crystal & space group & case & experiment & functional & remark & result \\
\hline
tetragonal ordered In0.25Ga0.5Al0.25As & P-42m & - & - & DFT-PBEsol & - & mean atomic volume 24 Å^3/atom \\
rhombohedral Bi & R-3m & - & bulk modulus = 31.5 GPa (298 K, isothermal) & DFT-PBEsol & - & incompressibility 39 GPa \\
NiGa2 & P-3m1 & on the lattice of NiAl2 & - & DFT-PBEsol & - & min. optical phonon freq. at Γ (imag. as negative) 80.52 cm⁻¹ \\
cubic Mg1 O1 & Fm-3m & - & band gap = 7.7 eV (direct, optical) & HSEsol & - & theoretical minimum direct energy gap 6.406 eV \\
trigonal Ge5 Si1 & P3m1 & (11-20) plane strained biaxially by +2.25% & - & rev-vdW-DF2 & - & mean atomic volume 24 Å^3/atom \\
cubic Laves phase LaNi2 & - & - & volume = 16.56 Å³/atom (diffraction) & DFT-PBEsol & - & mean atomic volume 16 Å^3/atom \\
tetragonal Al1 As1 Ga2 P2 & I-4m2 & - & - & DFT-r2SCAN & - & formation enthalpy -0.6 eV atom⁻¹ \\
tetragonal ordered Ga0.5Al0.5Sb & I-42d & - & - & PET-OMAD-S (machine-learned potential) & without LO-TO splitting & ω_max(Γ) 315 cm⁻¹ \\
trigonal ordered Ge0.25Si0.75 & P3m1 & - & - & DFT-PBEsol & - & incompressibility 88 GPa \\
cubic CaF2 & - & - & - & DFT (LDA) & - & average electron effective mass 0.54 m_e \\
rock-salt CsCl & Fm-3m & - & CsCl (Pm-3m): highest zone-centre phonon = 101 cm⁻¹ (film, far-infrared transmission) & PET-OMAD-S (machine-learned potential) & without LO-TO splitting & ω_max(Γ) 96 cm⁻¹ \\
w-BN & P6_3mc & - & BN (P63/mmc): thermal conductivity = 390 W/(m K) (polycrystal, in the basal plane, 295 K, steady state), thermal conductivity = 3.3 W/(m K) (along c, 295 K, thermoreflectance); BN (cubic, F-43m): thermal conductivity = 760 W/(m K) (300 K) & PET-OMAD-S (machine-learned potential) & - & isotropic average of the lattice thermal conductivity tensor at 300 K 671.2 W/(m K); κL perpendicular to c at 300 K 690.6 W/(m K); lattice thermal conductivity κL along c at 300 K 632.3 W/(m K); isotopically pure lattice thermal conductivity κ_pure at 300 K, averaged over x, y and z 1177 W/(m K) \\